Simulation summary

According to rSCAN, zinc-blende BeSe (-2.25% biaxial strain parallel to (001)) has a hole eff. mass (directional harmonic avg.) of 0.360 m_e, a strain-induced change in total energy of 8.627 meV per atom and a mean in-plane stress (negative in compression) of -3.623 GPa.

According to PBEsol, B3 ZnO (+2% biaxial strain parallel to (111)) has an arithmetic mean of the Voigt and Reuss shear moduli of 41.42 GPa, a Young's modulus (Voigt–Reuss–Hill average) of 112.5 GPa, a strain-induced change in total energy of 6.125 meV per atom, a mean in-plane stress (negative in compression) of 4.838 GPa and a Poisson's ratio (Voigt–Reuss–Hill average) of 0.358. When unstrained ZnO (P63mc) is measured, the shear modulus is 45.5 GPa (single crystal, 298 K) and the Poisson's ratio is 0.351 (ceramic, 298 K, 0.5% porosity). When unstrained ZnO (wurtzite, P63mc) is measured, the Young's modulus is 124 GPa.

At the r²SCAN+rVV10 level, TiMo<sub>5</sub>Pt<sub>2</sub> (P-4m2) shows a near-Fermi-level density of states (DOS, window half-width ≈ 0.2 eV) of 1.015 states/eV per atom.

According to PBEsol, Co2P (Fm-3m) has an average volume per atom of 11.0 Å^3/atom. Measurements on Co2P (Pnma) find a volume of 10.92 Å³/atom (diffraction).